Simulation summary

Calculations on CaSe (space group R3m) with GW (G0W0@HSE06) yield a calculated smallest valence-to-conduction band gap at the same k-point of 4.450 eV. When CaSe (Fm-3m) is measured, the smallest direct gap is 4.9 eV (at an unstated temperature).

Calculations on As2BaO8Zr (space group #12) with PBEsol yield a calculated smallest valence-to-conduction band gap at the same k-point of 3.757 eV.